| formula | space group | method | bulk modulus [GPa] | experiment |
|---|---|---|---|---|
| Ti4CoNi3Si4 | Pm | MACE-MPA-0 (machine-learned potential) | 168 | - |
| Ti2WC2Si | P63mc | PET-MAD-S 1.6 (machine-learned potential) | 194 | - |
| Al₃Co₂Ni₂ | No. 166 | PET-OMat-S (machine-learned potential) | 139 | - |
| sc arsenic | - | PET-MAD-S 1.6 (machine-learned potential) | 73 | As (R-3m): bulk modulus = 59 GPa |
| Al₃C₅Ti₃ | No. 194 | SevenNet-0 (machine-learned potential) | 199 | - |
| NbReSi₄ | No. 12 | PET-OMAD-S (machine-learned potential) | 195 | - |
| ordered Zr₀.₅Ti₀.₅S₂ | No. 164 | optB88-vdW | 42 | - |
| alpha-Sn | Fd-3m | PBE | 36 | bulk modulus = 43 GPa (diamond cubic (alpha)) |
| Cu₂In₂SSe₃ | No. 5 | PET-OMAD-S (machine-learned potential) | 63 | - |
| Ge₃Hf₃N₈ | No. 166 | PET-OMAD-S (machine-learned potential) | 216 | - |
| GeSiO4 | Cmmm | PBE | 244 | - |
| CdAl2Se2Te2 | C2 | SevenNet-0 (machine-learned potential) | 27 | - |